* DyFeO3 [Pnma]: r2SCAN0 (remark: 4f levels left out) calculated band-gap energy 5.13 eV [experimental value: DyFeO3 (Pnma): band gap = 2.1 eV (nanostructure)]
* monoclinic Cs3Nb2AsSe11 [Cc, #9]: r2SCAN calculated band-gap energy 1.45 eV
* monoclinic TaCl3 [C2/m, #12]: HSE06+D3 calculated band-gap energy 1.21 eV
* monoclinic CrCl3, on the r2SCAN+U+rVV10 structure: r2SCAN0 calculated band-gap energy 5.09 eV [experimental value: optical gap = 3.1 eV (monoclinic layered, optical transmission)]
* NaCl-type TmAs: HSE06 (remark: 4f levels left out) calculated band-gap energy 0.00 eV
* hexagonal CaTa4O11 [P6322, #182], on the r2SCAN structure: r2SCAN with spin-orbit coupling calculated band-gap energy 3.88 eV [experimental value: band gap = 4.5 eV (optical transmission)]
* α-TeO2 [P41212, #92]: HSE06+D3 calculated band-gap energy 4.24 eV [experimental value: optical gap = 3.75 eV (α)]
* sphalerite ZnSe, on the r2SCAN structure: LC-ωPBE calculated band-gap energy 6.95 eV [experimental value: band gap = 2.7 eV (zincblende, 298 K)]